1. SnSi3 in P-4m2, +2.25% uniaxial strain along [110]: revPBE cell volume per atom 24.5 A^3/atom
2. Fe3Co3Si2 in R3m, no. 160: LDA magnetic moment per atom 1.21 μ_B/atom [expt.: Fe1.5Co1.5Si (alloy, Fm-3m): saturation moment per atom = 1.405 μB (1.8 K, SQUID magnetometry)]
3. NaTlIn2C2 in P-6m2, no. 187: PET-MAD-S 1.6 (machine-learned potential) elastic stiffness coefficient c44 11.33 GPa
4. ordered Ge0.25Si0.75O2 in C2/m, no. 12: PBE calculated minimum direct band gap 3.588 eV
5. SrB6 in Pm-3m: PBEsol VRH shear modulus G 111.7 GPa, VRH-averaged elastic modulus E 269.3 GPa, elastic stiffness coefficient c11 426.9 GPa, elastic stiffness coefficient c12 15.01 GPa, elastic stiffness coefficient c44 72.31 GPa
6. ordered Ga0.5Al0.5N in P3m1, no. 156, +1% biaxial strain in the (0001) plane, other dimensions held: PBE calculated minimum direct band gap 2.678 eV
7. ordered Hf0.25Zr0.75O2 in P-4m2, no. 115, +1.6% uniaxial strain along [110]: GLLB-SC (remark: doubtful) hole effective mass (harmonic mean over directions) 1.757 m0
8. AlYO3 in P3m1, no. 156, +1% biaxial strain in the (0001) plane: PBEsol strain-induced change in total energy 2.196 meV/atom, average in-plane stress (tensile positive) 2.816 GPa
9. Cs2PbSnCl6 in P4/mmm, no. 123: PET-MAD-S 1.6 (machine-learned potential) (remark: without LO-TO splitting) highest phonon wavenumber at q = 0 (without LO–TO splitting) 241 cm-1
10. CoAgAl in I4mm, no. 107, +0.8% uniaxial strain along [001]: PBE Fermi velocity averaged over the Fermi surface 4.372 10⁵ m/s, strain-induced change in total energy 0.185 meV/atom, uniaxial stress (tension positive) 0.542 GPa
11. LiZnAuSn in F-43m, no. 216, on the lattice of LiScAuSn: PBEsol D(E) averaged from about 0.2 eV below to about 0.2 eV above EF 0.263 states/eV per atom, Fermi velocity averaged over the Fermi surface 10.27 10⁵ m/s
12. ZrTiN2 in P4/mmm: PBEsol a 3.120 Å, unit-cell edge length c 4.400 Å, mass density 6.479 g/cm^3, average distance from each atom to its closest neighbor 2.200 Å
13. TaNbN in Cm, +1.6% uniaxial strain along [100]: r²SCAN longest Ta bond length in the first coordination shell 2.174 Å, mean strain normal to the load axis -0.432 %
14. In7AlP3Sb5 in P3m1, +0.8% biaxial strain in the (0001) plane: PET-OMAD-S (machine-learned potential) strain-induced change in total energy 1.042 meV/atom, average in-plane stress (tensile positive) 0.687 GPa
15. LaBiAl2O6 in P42/mcm: PBEsol calculated minimum direct band gap 2.952 eV
16. WMoSSe3 in P3m1, no. 156, +3% shear strain between [1-100] and [11-20]: PBE (remark: doubtful) average electron effective mass 0.55 m0